DFT results

Task: estimate the WC result for the (100) surface plane of InBi [P4/nmm] (thickness t = 14.9 Å).
Answer: work function φ 4.12 eV

Q: What does LDA give for Co substituting for Al in ordered Sc$_{0.6}$In$_{0.2}$Al$_{0.2}$N [R3m] (1/4 substitution)?
A: The substitution energy E$_{sub}$ is 2.80 eV.

Q: What does HSE06@PBE give for the (100) surface plane of ordered Ge$_{0.5}$Sn$_{0.5}$O$_{2}$ [Cmmm] (thickness t = 9.8 Å)?
A: The ionization potential (IP) is 9.11 eV.

Task: estimate the GGA-PBE result for the (111) surface plane of L12 VIr$_{3}$ (thickness t = 11.0 Å).
Answer: computed band gap 0.00 eV

Task: estimate the r²SCAN result for a neutral Hf monovacancy (site 1 of 2) in Hf$_{2}$TiVO$_{8}$ [P1] (36-atom simulation cell, with respect to the elemental phases) (remark: doubtful).
Answer: ΔE$_{f}$ 9.99 eV

Q: What does GGA-PBEsol give for Mg substituting for Al in ScAlO$_{3}$ [R32] (25% Mg-doped)?
A: The maximum local spin moment is 0.095 Bohr magnetons.

Task: estimate the r²SCAN result for Cd substituting for Ga in GaVSe$_{4}$ [I-4] (12.5% Cd-doped).
Answer: computed max. energy gap near E$_{F}$ 0.250 eV and computed energy gap between occupied and unoccupied states 0.000 eV

Q: What does PW91 give for the (0001) surface plane of hcp Ti (thickness t = 6.9 Å)?
A: The electronic density of states near the Fermi level (within about 0.2 eV) is 2.053 states/eV per atom.

Task: estimate the RPBE result for the (11-20) surface plane of ordered Mg$_{0.5}$Cd$_{0.5}$Se$_{0.75}$Te$_{0.25}$ [P3m1] (thickness t = 11.0 Å).
Answer: ionization potential (IP) 5.69 eV

Task: estimate the PET-OMAD-S (machine-learned potential) result for the (10-10) surface plane of InAlO$_{3}$ [P6$_{3}$/mmc] (thickness t = 11.3 Å).
Answer: surface energy γ 1.10 J/m²

Q: What does LDA+U give for Mn$_{2}$CoZnF$_{8}$ [P2/m]?
A: The net spin moment is 1.08 μB/atom.

Q: What does r²SCAN give for a sheet of HfTe2 [P-3m1] (4 layers)?
A: The computed band gap is 0.00 eV.

Q: What does HSE06@PBE give for GeSi$_{5}$ [P3m1]?
A: The computed smallest valence-to-conduction band gap at the same k-point is 2.131 eV.

Task: estimate the GGA-PBEsol result for a neutral Sn vacancy in SnGe3 [P3m1] (36-atom cell).
Answer: electronic density of states near the Fermi level (within about 0.4 eV) 0.213 states/eV per atom

Task: estimate the r²SCAN result for the (0 1 0) face of Ge₃SSeTe [Cm] (6.0 Å thick film).
Answer: ionization potential (IP) 5.17 eV

Q: What does LDA give for the (010) surface plane of PtNiSi$_{2}$ [Pmc2$_{1}$] (thickness t = 17.2 Å)?
A: The surface energy γ is 2.44 J/m².

Q: What does GGA-PBEsol give for the (11-20) surface plane of CoMnN$_{2}$ [R3m] (thickness t = 4.5 Å) (remark: doubtful)?
A: The work function φ is 5.06 eV.

Task: estimate the vdW-DF-C09 result for Ag substituting for Cd in ordered Cd$_{0.25}$Mg$_{0.75}$O [Amm2] (1/4 substitution) (remark: doubtful: it includes the strain energy of another functional's geometry).
Answer: substitution energy E$_{sub}$ 3.01 eV

Task: estimate the LDA result for the (100) surface plane of PtNi$_{2}$ [I4/mmm] (thickness t = 4.0 Å) (remark: doubtful: the cell's symmetry or starting geometry may have kept it from a lower structure).
Answer: mean nearest-neighbour distance 2.370 Å, film thickness t from the outermost nuclear positions 2.894 Å and minimum distance between any two atoms 2.248 Å

Task: estimate the HSE06@PBE result for the (100) surface plane of theta-Al$_{2}$O$_{3}$ [C2/m] (thickness t = 11.6 Å).
Answer: ionization potential (IP) 8.31 eV

Task: estimate the LDA result for the (100) surface plane of NiZnAs$_{2}$Te$_{2}$ [Pmn2$_{1}$] (thickness t = 8.7 Å).
Answer: electronic density of states near the Fermi level (within about 0.2 eV) 0.272 states/eV per atom

As measured, NaNbO3 (orthorhombic perovskite, Pbcm) has a formation enthalpy of -1299 kJ/mol, or -2.692 eV/atom (powder, 298 K, oxide melt solution calorimetry with thermochemical cycle).
Q: What does LDA give for ilmenite-type NaNbO$_{3}$ (remark: doubtful: it includes the strain energy of another functional's geometry)?
A: The heat of formation is -2.85 eV per atom.

Q: What does GGA-PBEsol give for a (111) thin film of HfIr$_{3}$ (~9 Å thick, outermost Hf replaced by V)?
A: The work function φ is 5.17 eV.

Q: What does PET-MAD-S 1.6 (machine-learned potential) give for the (10-10) surface of Mg2Pb [P-3m1] (5.9 Å film)?
A: The surface energy γ is 0.51 J/m².